## HfNb2TiO8 (Pm, #6), at 2 GPa
r²SCAN results
lattice constant a: 4.785 Å
lattice constant b: 3.031 Å
lattice constant c: 9.556 Å
density: 6.471 g/cm³
mean distance to the nearest neighbour: 1.989 Å
shortest distance from O to its first shell of neighbours: 1.943 Å

## CuPt-type InAlP2
PBEsol results
lattice constant a: 4.010 Å
lattice constant c: 19.66 Å
density: 3.708 g/cm³
mean distance to the nearest neighbour: 2.408 Å

## Ga2B3N3P2 (Cm), at 5 GPa
r²SCAN results
lattice constant a: 9.780 Å
lattice constant b: 3.071 Å
lattice constant c: 7.499 Å
density: 4.553 g/cm³
mean distance to the nearest neighbour: 1.711 Å
mean distance from the Ga site to its first shell of neighbours: 1.935 Å

## YInN2 (R-3m, #166), at 3 GPa
PBEsol results
lattice constant a: 3.390 Å
lattice constant c: 15.86 Å
density: 7.314 g/cm³
mean distance to the nearest neighbour: 2.360 Å
shortest distance from Y to its first shell of neighbours: 2.365 Å
longest distance from Y to its first shell of neighbours: 2.365 Å

## TaCo2Al (P4/mmm, #123), spins alternating (001) planes
PBEsol results
lattice constant a: 4.213 Å
lattice constant c: 2.858 Å
density: 10.66 g/cm³
mean distance to the nearest neighbour: 2.546 Å

## eta-AuSn4 (Ccce, #68), +1% biaxial strain in the (001) plane
r²SCAN results
lattice constant a: 6.557 Å
lattice constant b: 12.16 Å
lattice constant c: 6.475 Å
density: 8.644 g/cm³
mean distance to the nearest neighbour: 2.901 Å
shortest distance from Sn to its first shell of neighbours: 2.901 Å
measured: AuSn4 (Ccce): a = 6.547, b = 11.757, c = 6.496 Å (X-ray diffraction, on the paper's own axes); unstrained AuSn4 (η, PtSn4 type, Aea2): density = 9.2 g/cm³

## NbOTe (Pmn21)
PBEsol results
lattice constant a: 3.531 Å
lattice constant b: 5.366 Å
lattice constant c: 5.583 Å
density: 7.426 g/cm³
mean distance to the nearest neighbour: 2.288 Å
shortest distance from O to its first shell of neighbours: 2.038 Å

## TmCr2Rh2 (Fddd)
PBE results
lattice constant a: 4.963 Å
lattice constant b: 10.27 Å
lattice constant c: 13.99 Å

## CrFeCo2N4 (Cm, #8), -1.5% biaxial strain in the (001) plane
r²SCAN results
lattice constant a: 9.778 Å
lattice constant b: 2.957 Å
lattice constant c: 5.297 Å
density: 6.188 g/cm³
mean distance to the nearest neighbour: 1.796 Å
shortest distance from N to its first shell of neighbours: 1.754 Å

## Gd3Pd7BC (P63/mmc)
PBE+U results
lattice constant a: 5.551 Å
lattice constant c: 15.10 Å

## In2Ga2PAs3 (Pm, #6), -2.4% biaxial strain in the (001) plane
PBEsol results
lattice constant a: 5.658 Å
lattice constant b: 4.004 Å
lattice constant c: 8.400 Å
density: 5.452 g/cm³
mean distance to the nearest neighbour: 2.439 Å
shortest distance from P to its first shell of neighbours: 2.357 Å

## AlPS4 (I222, #23), +0.8% biaxial strain in the (001) plane
r²SCAN+D3(BJ) results
lattice constant a: 5.655 Å
lattice constant b: 5.678 Å
lattice constant c: 9.088 Å
density: 2.119 g/cm³
mean distance to the nearest neighbour: 2.085 Å
shortest distance from S to its first shell of neighbours: 2.051 Å

## GaAlBN3 (P3m1, #156), at 1.5 GPa
PBE results
lattice constant a: 2.985 Å
lattice constant c: 14.64 Å
density: 4.396 g/cm³
mean distance to the nearest neighbour: 1.739 Å
shortest distance from B to its first shell of neighbours: 1.513 Å
longest distance from B to its first shell of neighbours: 1.515 Å

## HfSiO4 (Cmmm, #65), at 4.5 GPa
PBEsol results
lattice constant a: 6.296 Å
lattice constant b: 6.459 Å
lattice constant c: 2.931 Å
density: 7.540 g/cm³
mean distance to the nearest neighbour: 1.837 Å
shortest distance from Si to its first shell of neighbours: 1.756 Å
measured: HfSiO4 (hafnon (zircon type), I41/amd) at ambient pressure: density = 6.97 g/cm³

## Sr2ZrSnO6 (I4/m, #87), at 6 GPa
r²SCAN results
lattice constant a: 5.667 Å
lattice constant c: 8.208 Å
density: 6.062 g/cm³
mean distance to the nearest neighbour: 2.149 Å
mean distance from the Zr site to its 6 nearest neighbours: 2.065 Å

## W4Se7S (Cm), -1% biaxial strain in the (001) plane
PBE+D3(BJ) results
lattice constant a: 25.81 Å
lattice constant b: 3.232 Å
lattice constant c: 5.665 Å
density: 9.496 g/cm³
mean distance to the nearest neighbour: 2.499 Å
shortest distance from S to its first shell of neighbours: 2.411 Å

## InGa3Se4 (Cm, #8), -0.8% biaxial strain in the (100) plane
r²SCAN+D3(BJ) results
lattice constant a: 16.55 Å
lattice constant b: 3.784 Å
lattice constant c: 6.570 Å
density: 5.213 g/cm³
mean distance to the nearest neighbour: 2.467 Å
shortest distance from Ga to its first shell of neighbours: 2.435 Å

## La2FeAlO6 (P4/mmm, #123), at 6 GPa
PBE results
lattice constant a: 3.782 Å
lattice constant c: 7.632 Å
density: 6.947 g/cm³
mean distance to the nearest neighbour: 2.043 Å
shortest distance from Fe to its first shell of neighbours: 1.891 Å
longest distance from Fe to its first shell of neighbours: 1.940 Å

## GeC (Cm)
PBEsol results
lattice constant a: 10.11 Å
lattice constant b: 2.932 Å
lattice constant c: 6.882 Å
density: 5.743 g/cm³
mean distance to the nearest neighbour: 1.847 Å
β of the conventional cell: 106.4 °

## GaAlS3 (Cc), +0.75% biaxial strain in the (001) plane
r²SCAN results
lattice constant a: 11.34 Å
lattice constant b: 6.514 Å
lattice constant c: 7.030 Å
density: 2.893 g/cm³
mean distance to the nearest neighbour: 2.232 Å
shortest distance from Al to its first shell of neighbours: 2.185 Å

## Ta3Nb5N8 (P3m1), +1.5% biaxial strain in the (0001) plane
r²SCAN results
lattice constant a: 2.992 Å
lattice constant c: 22.94 Å
density: 10.45 g/cm³
mean distance to the nearest neighbour: 2.241 Å
shortest distance from Nb to its first shell of neighbours: 2.242 Å
longest distance from Nb to its first shell of neighbours: 2.254 Å

## YV4Si2 (P4_2/mnm, #136)
PBE results
lattice constant a: 8.159 Å
lattice constant c: 3.352 Å

## NbWS4 (Cm, #8), +2.4% biaxial strain in the (100) plane
PBE+D3(BJ) results
lattice constant a: 11.83 Å
lattice constant b: 3.308 Å
lattice constant c: 5.746 Å
density: 6.064 g/cm³
mean distance to the nearest neighbour: 2.431 Å
shortest distance from S to its first shell of neighbours: 2.418 Å

## Ba3ZrTi2O9 (Cmm2, #35), at 10 GPa
PBEsol results
lattice constant a: 5.611 Å
lattice constant b: 16.84 Å
lattice constant c: 4.039 Å
density: 6.467 g/cm³
mean distance to the nearest neighbour: 2.090 Å
shortest distance from Ba to its first shell of neighbours: 2.730 Å

## La4HfTi3O14 (R-3m, #166)
PBE results
lattice constant a: 7.470 Å
lattice constant c: 18.30 Å
density: 6.207 g/cm³
mean distance to the nearest neighbour: 2.085 Å
shortest distance from O to its first shell of neighbours: 2.002 Å
longest distance from O to its first shell of neighbours: 2.289 Å

## Ga3B3N4P2 (P3m1, #156), at 3 GPa
rev-vdW-DF2 results
lattice constant a: 2.795 Å
lattice constant c: 20.00 Å
density: 4.413 g/cm³
mean distance to the nearest neighbour: 1.874 Å
shortest distance from N to its first shell of neighbours: 1.614 Å
longest distance from N to its first shell of neighbours: 1.871 Å

## RuPd2Ni3Si3 (Amm2, #38), -1.5% biaxial strain in the (001) plane
PBEsol results
lattice constant a: 3.561 Å
lattice constant b: 9.862 Å
lattice constant c: 6.192 Å
density: 8.769 g/cm³
mean distance to the nearest neighbour: 2.313 Å
shortest distance from Si to its first shell of neighbours: 2.246 Å

## W2MoO9 (P-3m1, #164)
r²SCAN results
lattice constant a: 5.379 Å
lattice constant c: 6.586 Å
density: 6.115 g/cm³
mean distance to the nearest neighbour: 1.899 Å

## HfTiO4 (Pmmm), -1% biaxial strain in the (001) plane
r²SCAN results
lattice constant a: 3.067 Å
lattice constant b: 6.583 Å
lattice constant c: 6.710 Å
density: 7.117 g/cm³
mean distance to the nearest neighbour: 1.988 Å
shortest distance from Ti to its first shell of neighbours: 1.940 Å
measured: unstrained HfTiO4 (Pbcn): density = 7.21 g/cm³

## defect chalcopyrite CdAl2Se4, +2.4% biaxial strain in the (001) plane
PBEsol results
lattice constant a: 5.881 Å
lattice constant c: 10.42 Å
density: 4.443 g/cm³
mean distance to the nearest neighbour: 2.443 Å
shortest distance from Se to its first shell of neighbours: 2.406 Å
longest distance from Se to its first shell of neighbours: 2.659 Å
measured: unstrained CdAl2Se4 (defect chalcopyrite, I-4): a = 5.747, c = 10.68 Å (298 K); unstrained CdAl2Se4 (tetragonal, chalcopyrite type, I-4): density = 4.54 g/cm³ (calculated from X-ray cell)

## GeSiN2O (Cm, #8), +3% biaxial strain in the (001) plane
LDA results
lattice constant a: 5.767 Å
lattice constant b: 9.312 Å
lattice constant c: 4.912 Å
density: 3.645 g/cm³
mean distance to the nearest neighbour: 1.717 Å
shortest distance from Si to its first shell of neighbours: 1.650 Å

## SnGe3SSe3 (Pm, #6)
rev-vdW-DF2 results
lattice constant a: 4.426 Å
lattice constant b: 3.904 Å
lattice constant c: 11.05 Å
density: 5.268 g/cm³
mean distance to the nearest neighbour: 2.561 Å
β of the conventional cell: 90.05 °